DFT results

rVV10 gives HfPbSe3Te (P3m1) (+1.6% biaxial strain in the (0001) plane) a DOS within ~0.2 eV of E<sub>F</sub> of 0.316 states/eV per atom, an energy difference ΔE with respect to the unstrained lattice of 3.685 meV/atom and an average of the two in-plane principal stresses (tension taken as positive) of 1.283 GPa.
hybrid DFT (HSE06) gives TaNi2In (Fm-3m) (remark: without LO-TO splitting) a highest Γ-point phonon frequency of 196 cm^-1.
DFT-PBEsol gives TiMoN (P31m, no. 157) a DOS within ~0.2 eV of E<sub>F</sub> of 0.470 states/eV per atom, a Hill shear modulus of 153.8 GPa, an E<sub>VRH</sub> of 389.1 GPa, a c<sub>11</sub> of 489.8 GPa, a c<sub>12</sub> of 148.6 GPa and a c<sub>13</sub> of 186.9 GPa.
MACE-MPA-0 (machine-learned potential) gives W<sub>4</sub>NiGaC<sub>2</sub> (P-6m2, no. 187) a volume per atom of 13 Å³/atom.
DFT (r2SCAN) gives SrPtSb (P-6m2, no. 187) (remark: doubtful: two programs disagree under PBEsol) a ρ(300 K) of 26 micro-ohm cm.
hybrid DFT (HSE06) gives Zr<sub>3</sub>Ti<sub>3</sub>Ga<sub>2</sub>P (P-62m, no. 189) a calculated energy band gap of 0.0 eV.
PBEsol+DMFT predicts that Ta<sub>2</sub>Mo (P-3m1, no. 164) has a calculated energy band gap of 0.0 eV.
GFN1-xTB (tight binding) gives WGe<sub>5</sub>C<sub>6</sub> (C222, no. 21) a DOS within ~0.4 eV of E<sub>F</sub> of 0.364 states/eV per atom.
N12-SX predicts that Ti<sub>5</sub>Si (R32, no. 155) has a calculated energy band gap of 0.0 eV.
DFT-PBEsol predicts that MgO (P6<sub>3</sub>mc, no. 186) (same cell size and shape as ZnO) has a calculated smallest direct gap of 3.576 eV. In experiments on unstrained MgO (Fm-3m), the band gap is 7.8 eV (direct).
DFT (LDA) gives LiPbF<sub>3</sub> (R3m, no. 160) an electron band mass of 0.40 m_0.
DFT (r2SCAN) predicts that ordered ScBr<sub>0.5</sub>Cl<sub>2.5</sub> (P1, no. 1) (remark: doubtful) has an electron band mass of 3.09 m_0.
SCAN+rVV10 predicts that Li5Cd4 (P-3m1) has a DOS within ~0.2 eV of E<sub>F</sub> of 0.352 states/eV per atom.
B1WC gives InS (Pnnm, no. 58) (+1% biaxial strain in (001), no Poisson relaxation) a calculated smallest direct gap of 2.569 eV. In the lab, unstrained InS (Pnnm) shows a smallest direct gap of 2.44 eV (single crystal, 300 K, optical measurements).
PET-OMat-S (machine-learned potential) predicts that AgIn<sub>3</sub>As<sub>2</sub>Te<sub>2</sub> (P-4m2, no. 115) has a lowest optical phonon frequency at Γ (imaginary shown as negative) of 31.90 cm^-1.
r2SCAN+SOC gives MgCd<sub>2</sub>Sn<sub>2</sub>Te<sub>5</sub> (I-4m2, no. 119) an E<sub>form</sub> of -0.4 eV per atom.
DFT-PBEsol predicts that La2InGa3Al4 (Amm2) (+1.6% uniaxial strain along [001], other dimensions held) has a lowest optical phonon frequency at Γ (imaginary shown as negative) of 68.83 cm^-1.
DFT-PBEsol predicts that Pb<sub>6</sub>ZnTe<sub>7</sub> (I4/mmm, no. 139) has a hole effective mass m<sub>h</sub>* harmonically averaged over directions of 0.182 m_0.
DFT (r2SCAN) gives MoVRuC (P-3m1, no. 164) a crystal density of 8.931 g/cm3, a ⟨d<sub>NN</sub>⟩ of 2.202 Å, a lattice constant a of 2.910 Å, a c-axis lattice parameter of 13.18 Å and an average nearest-neighbor distance at the 3-coordinate Mo site of 2.080 Å.
DFT (LDA) gives Pb5CdSe6 (C2/m) a volume per atom of 26 Å³/atom.
PBEsol+DMFT predicts that B3 TiN has a highest long-lived on-site d-electron moment in the paramagnetic (PM) phase of 0.064 μ_B, a maximum instantaneous local moment of a d shell of 1.405 μ_B and a quasiparticle mass renormalization of 1.149.
vdW-DF2 predicts that MgGa<sub>2</sub>Se<sub>3</sub>Te (P1, no. 1) has a calculated smallest direct gap of 0.995 eV.
DFT (r2SCAN) predicts that Co2PtPdSi2 (P4mm) (+2.25% uniaxial strain along [110]) has a DOS within ~0.2 eV of E<sub>F</sub> of 0.672 states/eV per atom, an energy difference ΔE with respect to the unstrained lattice of 4.257 meV/atom and a uniaxial stress σ (positive in tension) of 4.901 GPa.
r2SCAN+D3(BJ)-ATM gives CdGa4P4Se (R3m) (+1.8% shear strain between [1-100] and [11-20]) an energy difference ΔE with respect to the unstrained lattice of 1.101 meV/atom and a shear component of the stress tensor of 0.915 GPa.